With DFT (PBEsol), we obtain for Nb2VRe (space group P2/m) (uniaxially strained by +1% along [010]) a longest Re bond length in the first coordination shell of 2.740 angstrom and a mean strain normal to the load axis of -0.350 %.
Calculations on Al2AsN (space group P4/mmm) (uniaxially strained by -4.5% along [100]) with PBE+D3(BJ) yield an average DOS within approximately ±0.2 eV of the Fermi level of 0.144 states/eV per atom, a strain energy Es of 18.12 meV/atom and a stress along the uniaxial loading direction (positive for tension) of -10.76 GPa.
Calculations on high quartz (SiO2) (uniaxially strained by +1.5% along [1-100]) with CHGNet 0.3.0 (machine-learned potential) yield a volume per atom of 14.1 Å³/atom. Experiment gives unstrained SiO2 (P6222) a volume of 13.23 Å³/atom (diffraction).
Calculations on CdZnTe2 (space group R-3m) with DFT (PBE) yield an average DOS within approximately ±0.2 eV of the Fermi level of 0.478 states/eV per atom and a Fermi-surface average of vF of 5.286 10⁵ m/s.
Calculations on Ta2Ru2Ni3Si8 (space group R3m) (+0.5% (0001) biaxial strain) with MACE-MPA-0 (machine-learned potential) yield a strain energy Es of 0.291 meV/atom and a mean in-plane stress σ∥ (positive = tensile) of 0.608 GPa.
Calculations on MgZn4O5 (space group Cm) (+1% (100) biaxial strain) with rigid-ion Morse (force field) yield a strain energy Es of 1.259 meV/atom and a mean in-plane stress σ∥ (positive = tensile) of 1.717 GPa.
With GW (G0W0@PBEsol), we obtain for epsilon-FeSi (uniaxially strained by +2.4% along [001]) (remark: doubtful: the step to a band edge, which was taken from another method's bands, may not hold here) a calculated bandgap energy of 0.15 eV. When unstrained FeSi (P213) is measured, the band gap is 0.06 eV (electrical transport).
Calculations on RuIr (space group P4/mmm) (under +0.75% shear between [001] and [110]) with MACE-MPA-0 (machine-learned potential) yield a strain energy Es of 0.737 meV/atom and a shear stress component of 2.208 GPa.
Calculations on NbRuRhCo (space group Pmmm) (biaxially strained by +4.5% in the (001) plane, cell otherwise fixed) with DFT (PBEsol) yield a calculated bandgap energy of 0.00 eV.
With DFT (PBE), we obtain for Mo2Ag2Cu (space group I4mm) (remark: without LO-TO splitting) a highest optical phonon frequency at Γ of 216 1/cm.
With SevenNet-l3i5+D3(BJ) (machine-learned potential), we obtain for cubic CaF2 a volume per atom of 13.6 Å³/atom. Experiment gives it a volume of 13.59 Å³/atom (298 K, diffraction).
Calculations on Fe3Al (space group Fm-3m) with DFT (PBE) yield a volume per atom of 12.0 Å³/atom.